Calculated properties

Compound, Space group, System, measured, Theory, Remark, Calculated band gap E_g [eV]
delafossite CuGaO2, R-3m, -, "band gap 2.55 eV (powder, optical absorption)", B3LYP, -, 2.67
K3SmAs2S8, C2/c, on the r2SCAN+rVV10 structure, band gap 2.2 eV (UV/vis/NIR spectroscopy), G₀W₀@HSE06, 4f levels left out, 3.82